tetragonal dimolybdenum boride (+1% strain along [001], no Poisson relaxation) was studied in DFT-LDA, where its density of states within about 0.2 eV of the Fermi energy equals 0.718 states/eV per atom.

monoclinic Mg₂SnCdSe₄ (C2/m, monoclinic) was studied in MS1, where its direction-averaged hole mass mh (harmonic mean) equals 0.470 m_e.

monoclinic magnesium tungstate (-1% [010] uniaxial strain) was studied in SCAN, where its average volume per atom equals 11 A^3/atom. When unstrained MgWO4 (P2/c) is measured, the volume is 10.98 Å³/atom (diffraction).

Within HSE06 hybrid DFT, monoclinic HgAlGaSe₂Te₂ (C2, monoclinic) is found to have a computed min. direct gap of 1.817 eV and a direction-averaged hole mass mh (harmonic mean) of 0.314 m_e.

Within r2SCAN meta-GGA, Ga5N3P2 (R3m) (+3% biaxial strain in the (0001) plane) is found to have an average volume per atom of 15 A^3/atom.

tetragonal NaYSn₂O₆ (P4/mmm, tetragonal) was studied in DFT (PBEsol), where its computed band-gap energy equals 1.6 eV.

monoclinic Ag₂Cu₅ (C2/c, monoclinic) was studied in r2SCAN meta-GGA, where its computed band-gap energy equals 0.0 eV.

monoclinic TaNb₂Mo₂W₆ (Cm, monoclinic) (ε_biax = -1% in the (100) plane) was studied in HSE06 hybrid DFT, where its density of states within about 0.4 eV of the Fermi energy equals 0.354 states/eV per atom, its strain energy equals 5.327 meV atom⁻¹ and its average in-plane stress (σxx + σyy)/2 (tensile > 0) equals -5.292 GPa.

Within BEEF-vdW, WCl6 (P-31m) is found to have an average volume per atom of 30 A^3/atom. Experimentally, WCl6 (R-3) has a volume of 25.50 Å³/atom (diffraction).

Within DFT-LDA, rhombohedral AlSiSbN₄ (R3, rhombohedral) is found to have a computed min. direct gap of 1.895 eV.

Within r2SCAN meta-GGA, tetragonal ScTiHf₂Pd₁₂ (I4/mmm, tetragonal) (-1.5% strain along [100], no Poisson relaxation) is found to have a nearest-neighbor distance averaged over all atoms of 2.745 Å, a shortest bond length from Hf to its first coordination sphere of 2.757 Å and a d_max from Hf to its first coordination shell of 2.806 Å.

Within HSE06 hybrid DFT, hexagonal TiVInC (P6₃mc, hexagonal) (remark: without LO-TO splitting) is found to have a highest-frequency Γ mode without LO–TO splitting of 675 cm⁻¹.

monoclinic Pt₆Cu₃AlIn₂ (C2/m, monoclinic) was studied in DFT (PBEsol), where its mean Pt-site bond distance (CN = 12) equals 2.753 Å.

η2-AlCu was studied in r2SCAN meta-GGA, where its unit-cell parameter a equals 11.97 Å, its unit cell dimension b equals 4.059 Å, its lattice parameter c equals 6.846 Å, its ρ equals 5.497 g/cc, its nearest-neighbor distance averaged over all atoms equals 2.448 Å and its ∠(a, c) of the conventional cell equals 124.7 deg. As measured, AlCu (C2/m) has a density of 5.31 g/cm³ (η).

monoclinic Ti₆AlGa₂N₃ (C2/m, monoclinic) (C2/m ordering, 33% unlike pairs) was studied in DFT (PBEsol), where its average volume per atom equals 13 A^3/atom.

Within GAM, orthorhombic Cu₂CaGeTe₄ (Ama2, orthorhombic) (remark: doubtful: it includes the strain energy of another functional's geometry) is found to have a heat of formation of -0.1 eV/atom.